## monoclinic ordered W0.5Mo0.5S2 in Pm, No. 6, ε_biax = +0.75% in the (001) plane
PBE+D3(BJ) results
remark: without LO-TO splitting
highest-frequency Γ mode without LO–TO splitting: 448 cm^-1

## rhombohedral TiZn2SiO6 in R3, No. 146
MACE-MPA-0 (machine-learned potential) results
remark: without LO-TO splitting
highest-frequency Γ mode without LO–TO splitting: 770 cm^-1

## rhombohedral ordered Cd0.8Mg0.2Te in R3m, No. 160
PET-MAD-S 1.6 (machine-learned potential) results
remark: without LO-TO splitting
highest-frequency Γ mode without LO–TO splitting: 271 cm^-1

## B1 NaCl, +3% [111] uniaxial strain
PBE+D3 results
remark: without LO-TO splitting
highest-frequency Γ mode without LO–TO splitting: 147 cm^-1
measured: NaCl (Fm-3m): highest zone-centre phonon 164 cm⁻¹ (film, far-infrared transmission)

## trigonal Sc5YN6 in P-3m1, No. 164
MACE-MPA-0 (machine-learned potential) results
remark: without LO-TO splitting
highest-frequency Γ mode without LO–TO splitting: 636 cm^-1

## tetragonal Ni3CoFe4 in P4mm, No. 99
MEAM (force field) results
remark: without LO-TO splitting
highest-frequency Γ mode without LO–TO splitting: 288 cm^-1

## ZrMoPd6 in Pmm2
EAM (force field) results
remark: without LO-TO splitting
highest-frequency Γ mode without LO–TO splitting: 214 cm^-1

## rhombohedral ordered Al1.5Ga0.5O3 in R3, No. 146
PBEsol results
remark: without LO-TO splitting
highest-frequency Γ mode without LO–TO splitting: 718 cm^-1

## alpha-Sn in Fd-3m, No. 227
RPBE results
remark: without LO-TO splitting
highest-frequency Γ mode without LO–TO splitting: 170 cm^-1
measured: Sn (diamond cubic (alpha-Sn), Fd-3m): highest zone-centre phonon 198 cm⁻¹ (film, 300 K, Raman spectroscopy)

## wurtzite ZnS in P63mc
LDA results
remark: without LO-TO splitting
highest-frequency Γ mode without LO–TO splitting: 352 cm^-1
measured: ZnS (F-43m): highest zone-centre phonon 277 cm⁻¹ (Raman scattering at room temperature)

## rhombohedral AlZr3Ti2 in R32, No. 155
PET-OMat-S (machine-learned potential) results
remark: without LO-TO splitting
highest-frequency Γ mode without LO–TO splitting: 288 cm^-1

## cubic NiMoSi in F-43m, No. 216
SevenNet-l3i5 (machine-learned potential) results
remark: without LO-TO splitting
highest-frequency Γ mode without LO–TO splitting: 412 cm^-1

## P-AuBr
vdW-DF-cx results
remark: without LO-TO splitting
highest-frequency Γ mode without LO–TO splitting: 241 cm^-1

## orthorhombic ZnCdSeTe in Pmm2, No. 25, ε_biax = +2% in the (001) plane
LDA results
remark: without LO-TO splitting
highest-frequency Γ mode without LO–TO splitting: 191 cm^-1

## trigonal In2YN3 in P-3m1, No. 164
PET-MAD-S 1.6+D3(BJ) (machine-learned potential) results
remark: without LO-TO splitting
highest-frequency Γ mode without LO–TO splitting: 582 cm^-1

## orthorhombic ordered Ge0.125Si0.875 in Amm2, No. 38, under an applied pressure of 4.5 GPa
Tersoff (force field) results
remark: without LO-TO splitting
highest-frequency Γ mode without LO–TO splitting: 559 cm^-1

## trigonal ordered Si0.5Ge0.25Sn0.25 in P3m1, No. 156, ε_biax = -3% in the (0001) plane
GFN1-xTB (tight binding) results
remark: without LO-TO splitting
highest-frequency Γ mode without LO–TO splitting: 386 cm^-1

## monoclinic ZnN2H4Te in P21, No. 4
PBEsol results
remark: without LO-TO splitting
highest-frequency Γ mode without LO–TO splitting: 3314 cm^-1

## PbGe3 in P-4m2
PET-OMat-S (machine-learned potential) results
remark: without LO-TO splitting
highest-frequency Γ mode without LO–TO splitting: 231 cm^-1

## tetragonal Co6TaTi in P4/mmm, No. 123
LDA results
remark: without LO-TO splitting
highest-frequency Γ mode without LO–TO splitting: 293 cm^-1

## tetragonal Li3PS4 in I-42m, No. 121, +2% [110] uniaxial strain, lateral dimensions fixed
PBEsol results
remark: without LO-TO splitting
highest-frequency Γ mode without LO–TO splitting: 524 cm^-1

## orthorhombic TiBaO3, ε_biax = -1.6% in the (001) plane
PBEsol results
remark: without LO-TO splitting
highest-frequency Γ mode without LO–TO splitting: 536 cm^-1
measured: unstrained TiBaO3 (Amm2): highest zone-centre phonon 532 cm⁻¹ (Raman scattering)

## anti-NiAs-type NbN
PBE results
remark: without LO-TO splitting
highest-frequency Γ mode without LO–TO splitting: 636 cm^-1

## cubic PtNaRbI6 in F-43m, No. 216
PET-OMat-S (machine-learned potential) results
remark: without LO-TO splitting
highest-frequency Γ mode without LO–TO splitting: 175 cm^-1